DFT results

According to PET-OMAD-S (machine-learned potential), Be1 Cd3 S2 Se2 (space group R3m) has an energy of formation of -0.61 eV per atom.
According to HSE06 hybrid DFT, As1 In5 N2 P2 (space group R3m) has an energy of formation of 0.04 eV per atom.
According to HSE06 hybrid DFT, ordered CaHf₀.₅Zr₀.₅Sb₂ (space group P2/m) has an energy of formation of -0.91 eV per atom.
At the BEEF-vdW level, clinocervantite (antimony tetroxide) shows an energy of formation of -1.42 eV per atom. As measured, Sb2O4 (phase not stated) has a formation enthalpy of -213 kcal/mol (298 K).
At the PET-OMat-S (machine-learned potential) level, ordered In₁.₅Al₀.₅NAs (space group Cm) shows an energy of formation of -0.06 eV per atom.
According to r2SCAN meta-GGA, Ir2 Te1 (space group P6₃/mmc) has an energy of formation of 0.33 eV per atom.
At the DFT-LDA level, VRuAs (space group F-43m) shows an energy of formation of -0.33 eV per atom.
According to r2SCAN meta-GGA, Ag1 Ga1 Se3 Zn1 (space group Cm) has an energy of formation of -0.62 eV per atom.
At the AM05 level, ordered In₀.₂Al₀.₈As₀.₂Sb₀.₈ (space group R3m) (remark: doubtful: it includes the strain energy of another functional's geometry) shows an energy of formation of -0.11 eV per atom.
According to LAK, ordered Ta₀.₅Nb₀.₅N (space group Cmc2₁) (remark: doubtful: it includes the strain energy of another functional's geometry) has an energy of formation of -1.25 eV per atom.
According to RPA@r²SCAN, ZrTeS4 (space group C2/m) has an energy of formation of -0.89 eV per atom.
At the HSE06 hybrid DFT level, Cu1 Pt1 Sr2 (space group R3m) shows an energy of formation of -0.51 eV per atom.
At the DFT-LDA level, Bi4TeSe5 (space group Cm) shows an energy of formation of -0.31 eV per atom.
At the r2SCAN meta-GGA level, Cu1 Ga2 Mg6 (space group P-62m) shows an energy of formation of -0.12 eV per atom.
At the HSE06 hybrid DFT level, In1 Ir1 O4 (space group P2₁/c) shows an energy of formation of -0.97 eV per atom.
According to PET-MAD-S 1.6 (machine-learned potential), ordered YIn₀.₅Ga₀.₅N₂ (space group Amm2) has an energy of formation of -0.92 eV per atom.
According to r2SCAN meta-GGA, C1 Pb5 Si1 Sn1 (space group I-4) has an energy of formation of 0.59 eV per atom.
At the DFT-LDA level, In4 P3 Te1 (space group Pm-3m) shows an energy of formation of -0.02 eV per atom.
According to SCAN, Ti3Ta3Si4 (space group Amm2) (remark: doubtful: it includes the strain energy of another functional's geometry) has an energy of formation of -0.72 eV per atom.
According to DFT-LDA, Ga5Al3Sb8 (space group P3m1) has an energy of formation of -0.16 eV per atom.
At the r²SCAN+rVV10 level, SnGeSi4 (space group Cm) (remark: doubtful: it includes the strain energy of another functional's geometry) shows an energy of formation of 0.06 eV per atom.
At the DFT-LDA level, Sb1 Sc2 Sn1 (space group R-3m) shows an energy of formation of -0.75 eV per atom.
At the r2SCAN meta-GGA level, Pd2AgSn (space group Fm-3m) shows an energy of formation of -0.38 eV per atom.
At the MACE-MPA-0 (machine-learned potential) level, PbPdPt2O6 (space group Cmmm) shows an energy of formation of -0.80 eV per atom.
At the r2SCAN meta-GGA level, O4 Sb1 Sc1 (space group C2/m) shows an energy of formation of -2.48 eV per atom.
According to PET-MAD-S 1.6 (machine-learned potential), Al1 Mg1 Rh1 (space group P-62m) has an energy of formation of -0.62 eV per atom.
At the RPA@r²SCAN level, tetragonal potassium niobate shows an energy of formation of -2.69 eV per atom. As measured, KNbO3 (orthorhombic perovskite, Amm2) has a formation enthalpy of -1336 kJ/mol (powder, 298 K, oxide melt solution calorimetry with thermochemical cycle).
According to SG4, YScInN3 (space group P3m1) has an energy of formation of -1.15 eV per atom.
According to SevenNet-0 (machine-learned potential), Mo1 Ni5 (space group Cmmm) has an energy of formation of -0.12 eV per atom.
At the HSE06 hybrid DFT level, Ag1 Li1 Lu1 (space group P-62m) shows an energy of formation of -0.17 eV per atom.
At the MACE-MPA-0 (machine-learned potential) level, ordered Al₀.₂₅In₀.₇₅P₀.₂₅As₀.₂₅Sb₀.₅ (space group Cm) shows an energy of formation of -0.16 eV per atom.
At the r2SCAN meta-GGA level, Ag3 As4 Li1 Sr4 (space group I-42m) shows an energy of formation of -0.94 eV per atom.